compound & symmetry & system & theory & result & expt. \\
\hline
Sc2TiAs3 & I4/mmm & - & WC & density of states within about 0.2 eV of the Fermi energy 0.439 states/eV per atom & - \\
tetragonal Ge₅Si₇ & P4̄m2, no. 115 & Sn_{Si} defect (site 1 of 4), 1 in 28 & GW (G0W0@PBEsol) & computed width of the largest electronic gap close to EF 0.635 eV; computed HOMO-LUMO energy gap ΔEHL 0.635 eV & - \\
monoclinic Y₃Ag₃Ga₈ & C2/m, no. 12 & La_{Y} defect (17-fold site), 1 in 6 & r2SCAN & lattice parameter a 13.70 angstrom; lattice constant b 9.517 angstrom; lattice parameter c 4.317 angstrom; ⟨dNN⟩ (dopant site, 17-fold coordination) 3.298 angstrom; change in average atomic volume 1.622 % & - \\
rhombohedral ZnSnF₆ & R3̄, no. 148 & - & PBEsol & lattice parameter a 5.231 angstrom; lattice parameter c 13.88 angstrom; volumetric mass density 4.512 g/cm³; mean nearest-neighbour distance 1.988 angstrom; minimum interatomic distance 1.983 angstrom & a = 5.216, c = 13.801 Å (powder) \\